Computed values

r2SCAN+D3(BJ)-ATM predicts that MgSb2O6 (magnesium antimonate) [P-31m] has an electron band mass of 0.33 m0. HISS gives SrCa2LaRu [P4/mmm] a density of states within about 0.2 eV of the Fermi energy of 0.757 states/eV per atom. HSE06+BSE predicts that La3LuO6 [P3m1] (+2.4% axial strain in the [0001] direction) (remark: doubtful) has a binding energy of the lowest Q = 0 exciton of 0.565 eV and a BSE refractive index at 589 nm of 2.164. In experiments on RuGe (P213), the band gap is 0.15 eV (B20 cubic, ceramic, electrical resistivity). DFT-LDA predicts that B20 RuGe [P213] (remark: doubtful: the gap is so narrow that the bands may be crossed or inverted) has a computed smallest direct gap of 0.230 eV. GGA-PBEsol predicts that CaAuLiGe2 [I-4m2] has a lowest zone-centre optic mode frequency (negative when imaginary) of 70.79 cm⁻¹. GGA-PBEsol gives W2CGe [R3m] a direction-averaged ρλ of 8.869 10⁻¹⁶ Ω m², a basal-plane ρλ of 7.998 10⁻¹⁶ Ω m², a ρλ figure of merit for c-axis transport of 11.34 10⁻¹⁶ Ω m², an isotropic Poisson ratio (VRH) of 0.365, a longitudinal sound velocity vl (polycrystalline) of 4.886 km s⁻¹ and a polycrystalline transverse sound velocity of 2.251 km s⁻¹. HSE gives SrGaSb [P3m1] a computed bandgap energy of 0.32 eV. HSE gives Ta4GaC2P [P-6m2] a cell volume per atom of 13.8 A^3/atom. HISS gives Cu2HgSnS2Te2 [Fmm2] (remark: doubtful) a computed bandgap energy of 0.77 eV. PET-OMat-S (machine-learned potential) predicts that Mo2PtCu [Pmm2] (remark: without LO-TO splitting) has an ω_max(Γ) of 226 cm⁻¹. SevenNet-0 (machine-learned potential) predicts that MoN (molybdenum mononitride) [P63/mmc] (-2.4% equibiaxial strain in (11-20)) (remark: without LO-TO splitting) has an ω_max(Γ) of 529 cm⁻¹. PET-OMAD-S (machine-learned potential) predicts that SrSc2ZrO6 [P-3m1] (remark: without LO-TO splitting) has an ω_max(Γ) of 813 cm⁻¹. r²SCAN predicts that RbNa2P [Fm-3m] has an electron band mass of 0.16 m0. GGA-PBEsol gives Be2CdZnTe4 [P3m1] an electron band mass of 0.37 m0. GGA-PBEsol predicts that Y2Ag2TeSe3 [Cm] (remark: doubtful) has a static dielectric constant κ of 19.0. MS-PBEl gives FeGeF6 [R-3] (remark: doubtful: the run may have ended in a false, metastable or unconverged electronic or spin state) a density of states within about 0.2 eV of the Fermi energy of 0.662 states/eV per atom and an electron spin polarization in an energy window around EF of -100 %. r²SCAN predicts that ZrMo3Ge2 [I4mm] has a density of states within about 0.2 eV of the Fermi energy of 0.421 states/eV per atom, a direction-averaged Drude plasma frequency of 2.131 eV, a ħω_p,ab of 2.353 eV, an intraband plasma frequency ωp (E ∥ c) of 1.597 eV, a direction-averaged ρλ of 44.77 10⁻¹⁶ Ω m² and a basal-plane ρλ of 37.26 10⁻¹⁶ Ω m². GGA-PBEsol predicts that Zr4SnC2Sb [P-6m2] has a lowest zone-centre optic mode frequency (negative when imaginary) of 72.12 cm⁻¹, an ab-plane electron-phonon resistivity at room temperature of 19.74 micro-ohm cm, a phonon resistivity ρph parallel to c at room temperature of 53.73 micro-ohm cm, an electron-phonon coupling constant λ of 0.469 and an electron mean free path (EMFP) at room temperature of 5.959 nm. PET-OMAD-S (machine-learned potential) predicts that BaCu2O2 [I41/amd] has an isotropic average of the lattice thermal conductivity tensor at room temperature of 1.310 W m⁻¹ K⁻¹, a κL perpendicular to c at room temperature of 1.427 W m⁻¹ K⁻¹, a κph ∥ c at room temperature of 1.077 W m⁻¹ K⁻¹ and a κl,avg (300 K, no isotope scattering) of 1.313 W m⁻¹ K⁻¹. r²SCAN predicts that Hg3MgSeTe3 [Pmm2] has a lowest zone-centre optic mode frequency (negative when imaginary) of 14.79 cm⁻¹. r2SCAN+SOC predicts that SrMgZn [P4/nmm] has a cell volume per atom of 28.1 A^3/atom. GGA-PBEsol predicts that Ga4PAs3 [Amm2] has a heat of formation of -0.33 eV/atom. SevenNet-0 (machine-learned potential) gives Na4H2O2BrCl [Pm] a Hill-averaged shear modulus GH of 8.36 GPa, a Young's modulus (Voigt–Reuss–Hill average) of 22.23 GPa, a highest zone-center phonon frequency of the computed cell of 3668 cm⁻¹, a formation energy referenced to the P21/m phases of Na2HOBr and Na2HOCl of 2.170 meV atom⁻¹, an isotropic Poisson ratio (VRH) of 0.330 and a longitudinal sound velocity vl (polycrystalline) of 3.703 km s⁻¹. HSE gives CsLaTe2 [R3m] (+2.4% [11-20] uniaxial strain, lateral dimensions fixed) a computed smallest direct gap of 2.884 eV, an energy difference ΔE with respect to the unstrained lattice of 3.253 meV atom⁻¹ and a σ (uniaxial, tension positive) of 0.978 GPa.